Simulation summary

DFT-PBEsol predicts that Pb2Ru2O5 [P4/mmm] has a crystal density of 9.616 g/cc, a mean NN distance of 2.113 Å, a lattice constant a of 5.453 Å, a lattice constant c of 4.046 Å and an average distance from the Ru site to the atoms in its nearest-neighbour shell of 1.947 Å.
MACE-MPA-0 (machine-learned potential) predicts that CoPd2Si6 [P-3m1] (remark: doubtful: it relaxed to a cell whose proportions differ from the given one's by over 8%) has a ΔHf of -0.28 eV per atom.
DFT-PBE gives InAlP2 [P-4m2] (-1% (001) biaxial strain) a softest optical mode frequency at q = 0 (negative if unstable) of 98.93 cm⁻¹, an average electronic part of the relative permittivity of 9.401 and a directionally averaged long-wavelength refractive index of 3.066. Measurements on InAlP2 (alloy, F-43m) find a refractive index of 2.9251 (film, at 1735.21 nm, spectroscopic ellipsometry at 1.735 µm).
PBE+rVV10L predicts that ReSTe [P-6m2] has a calculated Eg of 0.00 eV.
RPBE gives face-centered cubic aluminum an average volume per atom of 16.8 Å3/atom. In the lab, Al (Fm-3m) shows a volume of 16.41 Å³/atom (diffraction).
DFT (LDA) predicts that TmHg [Pm-3m] has a density of states within about 0.2 eV of the Fermi energy of 5.284 states/eV per atom, a ⟨vF⟩ of 0.741 10⁵ m/s, a spin polarization around the Fermi energy of -89.41 % and a largest atomic spin magnetic moment of 1.221 Bohr magnetons.
PET-OMat-S (machine-learned potential) gives NbW2SnSi5 [Cm] a bulk modulus of 179 GPa.
PET-OMat-S (machine-learned potential) gives Fe4Co3Ni [I4/mmm] (+1.2% (100) biaxial strain) an average volume per atom of 11.6 Å3/atom.
DFT-r2SCAN gives Sc3InN4 [R-3m] (-4.5% uniaxial strain along [0001]) a calculated Eg of 1.01 eV.
DFT-PBE gives a two-dimensional crystal of molybdenum ditelluride (MoTe2) a WF of 4.59 eV.
SCAN gives InGaN2 [P-6m2] an average volume per atom of 13.1 Å3/atom.
DFT-PBE predicts that MnNi3 [P4/mmm] (under uniaxial strain of -0.8% in the [001] direction) (remark: doubtful) has a density of states within about 0.4 eV of the Fermi energy of 1.380 states/eV per atom.
PET-OMat-S (machine-learned potential) gives K2PbZnAs2 [P-6m2] (remark: without LO-TO splitting) a highest phonon wavenumber at q = 0 (without LO–TO splitting) of 192 cm⁻¹.
DFT (LDA) predicts that La2RuAlO6 [Fm-3m] has a lattice constant a of 7.628 Å, a crystal density of 7.511 g/cc and a mean NN distance of 2.027 Å.
rSCAN predicts that PtNiSi [I-4m2] (in the unit cell of PtPdSi) has a density of states within about 0.2 eV of the Fermi energy of 0.513 states/eV per atom, a ⟨vF⟩ of 5.725 10⁵ m/s, a spin polarization around the Fermi energy of 0.83 % and a largest atomic spin magnetic moment of 0.148 Bohr magnetons.
PBE0@PBE gives palladium thiophosphate (Pd3P2S8) [P-3m1] a calculated min. direct gap of 3.457 eV.
DFT-PBEsol gives Au2PdSn [C2/m] (pressure: 0.5 GPa) a density of states within about 0.2 eV of the Fermi energy of 0.420 states/eV per atom and a ⟨vF⟩ of 8.389 10⁵ m/s.
DFT-PBEsol predicts that a two-dimensional crystal of Zr2P2ClBr (biaxial in-plane strain ε = +1%) (remark: doubtful) has a valence band maximum below the vacuum level of 4.25 eV.
PET-OMat-S+D3(BJ) (machine-learned potential) gives Cd2MgTe3 [I-4m2] a bulk modulus of 38 GPa.
DFT-r2SCAN gives CdGePSb [R3m] a density of states within about 0.2 eV of the Fermi energy of 0.466 states/eV per atom and a ⟨vF⟩ of 3.883 10⁵ m/s.
PBE+D3(BJ) predicts that RuSe2 [P63/mmc] has a density of states within about 0.2 eV of the Fermi energy of 0.976 states/eV per atom, a Voigt–Reuss–Hill shear modulus of 18.41 GPa, a Hill Young's modulus EH of 49.68 GPa, a relative energy (pyrite phase = 0) of 368.8 meV per atom and an isotropic Poisson ratio (VRH) of 0.350.
MACE-MPA-0 (machine-learned potential) gives TiCoAl2 [P4/mmm] (remark: without LO-TO splitting) a highest phonon wavenumber at q = 0 (without LO–TO splitting) of 331 cm⁻¹.
PET-OMat-S (machine-learned potential) predicts that RbLi2CaSe4 [I4mm] has an elastic stiffness constant C44 of 12.70 GPa.
DFT-PBE predicts that WReO6 [P4/mmm] (remark: doubtful) has a ΔHf of -1.86 eV per atom.